Compound & Space group & measured & Method & Result \\
\hline
LiTi2V2O6 & C2/m & - & r2SCAN & largest local moment 1.81 μB; magnetic polarization J 0.00 T; min(E$_{non}$-FM) − E$_{FM}$ -180 meV per magnetic atom \\
NaMgPO4 & P21/c & NaMgPO4 (P212121): volume 10.93 Å³/atom (293 K, diffraction) & r2SCAN & mean atomic volume 12.3 Å^3/atom \\